Au3In (space group Pmmn) | r2SCAN (remark: doubtful: the k-mesh, or the interpolation on it, may be too coarse) | lattice constant a 4.693 Å | lattice constant c 5.211 Å [measured: a = 4.746, b = 5.864, c = 5.168 Å (diffraction, on the paper's own axes)]
orthorhombic AlGa₂CuLa (space group Imm2, #44) | PBEsol | resistivity at 300 K 16.5 μΩ cm